Computed values

Calculations on Pt1 Se4 Zr1 in P-3m1, no. 164 (temperature: 300) with Boltzmann equation in PET-MAD, on a structure that the potential relaxed and DFT didn't yield a share of the lattice thermal conductivity that is tunnelling between modes at 300 K by the Boltzmann equation in a learned potential of 0.0 %, a share of the heat-carrying phonons' scattering that is by four-phonon collisions at 300 K by the Boltzmann equation in a learned potential of 6 % and a free path beyond which half of the heat is carried at 300 K by the Boltzmann equation in a learned potential of 80.3 nm. Calculations on As2 Ba1 Mo2 in P-6m2, no. 187 with r2SCAN+rVV10 yield a spin polarisation of the current, negative for the minority spin of 0.0 %, a root-mean-square Fermi velocity of 2.47 10⁵ m/s, a lowest plasma frequency of any direction of 0.60 eV, a resistivity times mean free path of 55.0 10⁻¹⁶ Ω m², a resistivity times mean free path, along the best axis of 20.7 10⁻¹⁶ Ω m² and a resistivity times mean free path, along the worst axis of 317.2 10⁻¹⁶ Ω m². Calculations on K2 O3 Sn2 in R32, no. 155 with r2SCAN, of the electrons alone, at long wavelengths yield a refractive index of 2.148 and a birefringence of 0.202. Calculations on rhombohedral Ba2BiSbO6 with r2SCAN yield a hole mass in the heaviest direction of 0.82 mₑ, a holes' distance to the next band at their edge of 1.16 eV, an electrons' least distance to the next band, among the states near their edge of 2.29 eV, a holes' least distance to the next band, among the states near their edge of 1.07 eV, a mean mass of the heavier carrier of 0.81 mₑ and a ratio of the heavier carrier's mean mass to the lighter one's of 2.17. With PBEsol, harmonic, we obtain for Bi2 Ru1 Zr6 in P-62m, no. 189 (element: Ru) a root-mean-square displacement of Ru along one axis at 298 K by PBEsol of 0.105 Å. With PBEsol, at 300 K with vibrations, we obtain for Nb1 W3 in Fm-3m, no. 225 a volume at 300 K with vibrations by PBEsol of 16.12 Å³ per atom. With PBEsol, we obtain for rock-salt scandium monosulfide in Fm-3m, no. 225 (compare: structure) a volume in PBEsol of 17.04 Å³ per atom and a formation energy in PBEsol of -2.009 eV per atom. Experimentally, it has a volume of 17.23 Å³/atom (diffraction) and a formation enthalpy of -413 kJ/mol (powder, 298 K, mass-loss Knudsen effusion). With r2SCAN, we obtain for Mo1 Ru1 in P4/mmm, no. 123 a magnetic moment of 0.00 μB/atom. With HSE06, we obtain for silver(I) iodide in P3m1, no. 156 a calculated band gap of 2.28 eV. In experiments on AgI (P63mc), the band gap is 2.8 eV. Calculations on Ni1 Se2 Zr1 in P3m1, no. 156 with r2SCAN yield a formation energy of -1.11 eV/atom. Calculations on Li3 N4 Na1 Zr2 in P3m1, no. 156 with r2SCAN yield an electronic permittivity of 6.93, a lowest optical vibration at Γ of 73 cm⁻¹, a highest vibration at Γ, with the longitudinal shift of 690 cm⁻¹, a lowest polar vibration of 73 cm⁻¹ and a static birefringence of 3.23. Calculations on aluminum diboride in P6/mmm, no. 191 with r2SCAN yield a density of 3.19 g/cm³, a cohesive energy of 5.36 eV/atom and a states at Fermi level of 0.12 per eV per atom. Experiment gives it a density of 3.17 g/cm³ (hexagonal, X-ray density). Calculations on Li3 Se4 Ta1 in P-43m, no. 215 with HSE06 yield a calculated band gap of 3.47 eV. Calculations on F6 Hg3 Sn1 in R-3, no. 148 with r2SCAN with independent particles and HSE06's gap, at long wavelengths yield a long-wave birefringence by independent particles of 0.692 and a long-wave refractive index by independent particles of 2.04. Calculations on Ag2 Al3 in P-3m1, no. 164 with r2SCAN yield a volume of 17.6 Å³/atom. With HSE06, we obtain for Sr3Nd2Al2O9 in I4/mmm (remark: 4f levels left out) a calculated band gap of 4.17 eV.